Calculated properties

crystal	symmetry	system	method	remark	result	measured
AlMoO3	R3c	temperature: 300, mass of: Al, mass: 96.0	Boltzmann equation in r2SCAN+U, with Al's mass set to 96	without scattering by spins	average lattice thermal conductivity at room temperature (BTE, r2SCAN+U) with the atomic mass of one element changed 11.80 W m-1 K-1; lattice thermal conductivity along the most conductive direction at room temperature from the Boltzmann transport equation (r2SCAN+U, atomic mass of one element changed) 12.91 W m-1 K-1; lattice thermal conductivity along the least conductive direction at room temperature (BTE, r2SCAN+U, atomic mass of one element modified) 11.25 W m-1 K-1; lattice thermal conductivity anisotropy ratio κ_max/κ_min at room temperature (BTE, r2SCAN+U, one element's mass changed) 1.15; directionally averaged lattice thermal conductivity of the isotopically pure crystal at room temperature from the Boltzmann transport equation using r²SCAN+U, with an altered atomic mass for one element 11.94 W m-1 K-1; a-axis phonon thermal conductivity κph at room temperature (Boltzmann transport, r2SCAN with Hubbard U, one element's mass artificially changed) 11.25 W m-1 K-1	-
SrGe7N10	No. 7	-	hybrid DFT (HSE06)	-	calculated band-gap energy 3.71 eV	-
Li6Cu2ZnGe3	No. 44	-	r2SCAN+rVV10	-	lowest plasma energy Ep over electric-field directions 5.51 eV; ratio of the two largest principal plasma energies (smaller/larger) 0.97; fraction of incident solar radiation absorbed by a flat surface 37 %; light transmittance τv of a layer of thickness 10 nm under daylight illumination 85 %; LSPR quality factor −ε′/ε″ (λ = 633 nm) 0.83; R(633 nm) 41 %	-
Ag2NiV2O7	No. 15	-	r2SCAN+U	the magnetic order is undecided	net magnetic moment μ 0.00 μ_B/atom	-
lanthanum gallium garnet	No. 230	temperature: 300	Boltzmann equation in PET-MAD, on a structure that the potential relaxed and DFT didn't	-	mean lattice thermal conductivity κL at room temperature (BTE, machine learning potential) 6.72 W m-1 K-1; lattice thermal conductivity along the most conductive direction at room temperature from the Boltzmann transport equation with a machine-learned potential 6.72 W m-1 K-1; min. principal κL (300 K, BTE, MLIP) 6.72 W m-1 K-1; κL anisotropy (max/min) at room temperature from the phonon BTE with an ML potential 1.00; mean lattice contribution to the thermal conductivity at room temperature with all elements monoisotopic (Boltzmann equation, machine-learnt potential) 6.72 W m-1 K-1; average fractional linewidth Γ/ω at room temperature from the phonon BTE with an ML potential 1.98 %	-
MgZnTe2	P3m1	-	r2SCAN+rVV10	-	density 4.66 g/cc; signed distance to the hull of all other phases (positive above) 27 meV atom⁻¹; E_coh per atom 2.88 eV/atom	-
silicon dioxide	No. 81	-	DFT-PBEsol	-	density 1.70 g/cc; signed distance to the hull of all other phases (positive above) 21 meV atom⁻¹	SiO2 (hexagonal quartz-like): density = 2.65 g/cm³
wurtzite-kesterite silver zinc tin sulfide	-	-	an optimally tuned hybrid (PBE-based)	-	tuned fraction of short-range exact exchange 26.5 %; spread of the Wannier function used for tuning 2.15 Å²	-
In2Te3S2	No. 12	temperature: 300, bands: hse06, carriers: electrons, doping: 19	phonons at Γ and the response to a field (r2SCAN+rVV10)	-	static permittivity entered in the AMSET transport calculation 24.6; effective polar phonon energy 21 meV	-
Rb4CuCdSnSb	No. 51	-	hybrid DFT (HSE06)	-	calculated band-gap energy 0.74 eV	-
trirutile magnesium bismuthate	-	temperature: 300, grain: 50, mass of: Mg, mass: 209.0	Boltzmann equation in r2SCAN, with Mg's mass set to 209	-	mean LTC at room temperature and 50 nm grain size from BTE calculations with the r2SCAN meta-GGA after changing one element's atomic mass 6.07 W m-1 K-1	-
CaGe2O5	No. 2	-	the Bethe-Salpeter equation (on r2SCAN's bands)	-	S1 exciton binding energy (BSE) 0.402 eV; E(S1) − E(T1) 90.7 meV; energy of the first non-dark singlet exciton relative to the lowest singlet 332 meV; E(first bright exciton) − E(S1) 332 meV	-
Ti7WN8	No. 225	-	DFT-PBEsol	-	incompressibility 314 GPa	-
monoclinic barium orthotitanate	-	-	hybrid DFT (HSE06)	-	calculated band-gap energy 5.73 eV	-
KBaNb2O5F	No. 123	-	DFT (r2SCAN)	-	formation energy per atom -2.96 eV/atom	-
Li2CdSi	F-43m	-	r2SCAN+rVV10	-	density 4.05 g/cc; signed distance to the hull of all other phases (positive above) 7 meV atom⁻¹; E_coh per atom 2.58 eV/atom	-
Cu2ZnSiTe4	No. 82	temperature: 600, bands: hse06, carriers: holes, doping: 19	strained cells' stresses (r2SCAN)	-	P-wave modulus M as provided to AMSET 94 GPa	-
chalcopyrite cadmium germanium arsenide	No. 122	temperature: 300, grain: 50	DFT (r2SCAN)	-	lattice thermal conductivity along the most conductive direction at room temperature (BTE, r2SCAN) 7.42 W m-1 K-1; isotropic average of the lattice thermal conductivity tensor at room temperature without isotopic disorder (phonon Boltzmann equation, r2SCAN meta-GGA) 7.41 W m-1 K-1; relative weight of four-phonon processes in the scattering of heat-conducting phonons at room temperature (r2SCAN Boltzmann transport) 12.3 %; mean free path above which phonons carry half of the heat at room temperature (Boltzmann transport, r²SCAN) 247.7 nm; lattice thermal conductivity κa at room temperature from r2SCAN BTE calculations 7.28 W m-1 K-1; b-axis lattice thermal conductivity at room temperature from the Boltzmann transport equation with r2SCAN 7.28 W m-1 K-1	thermal conductivity = 4.18 W/(m K) (single crystal, in the basal plane)
hexagonal gallium(III) nitride	-	-	DFT (r2SCAN)	-	formation energy per atom -0.65 eV/atom	formation enthalpy = -0.67 eV per atom (a quantity whose measured values have been debated)
(10-14) CoBO3 surface	No. 167	spin polarization neglected	DFT (r2SCAN)	-	surface formation energy 1.29 J/m2	-
ZrCu6Ga6	No. 71	-	DFT (r2SCAN)	-	mean atomic volume 13.9 A^3/atom	-
Mg2FeNb2O8	No. 15	-	hybrid DFT (HSE06)	without scattering by spins	300 K lattice thermal conductivity (LTC) along a from the Peierls–Boltzmann equation using HSE06 3.50 W m-1 K-1; κL along b at room temperature (BTE, HSE06) 3.96 W m-1 K-1; phonon thermal conductivity along c at room temperature from Boltzmann transport calculations with the HSE06 hybrid functional 5.08 W m-1 K-1; orientation-averaged phonon thermal conductivity at room temperature excluding phonon-isotope scattering (BTE with the HSE06 hybrid functional) 4.19 W m-1 K-1; κph at room temperature along the most thermally conductive direction, from the BTE at the HSE06 level 5.24 W m-1 K-1	-
TbScSe2	No. 12	-	anisotropic Eliashberg theory in r2SCAN	-	r2SCAN superconducting critical temperature from the anisotropic Eliashberg equations 8.5 K	-
TiNbMn2Ni4Sb4	No. 82	-	DFT (r2SCAN)	-	formation energy per atom -0.43 eV/atom	-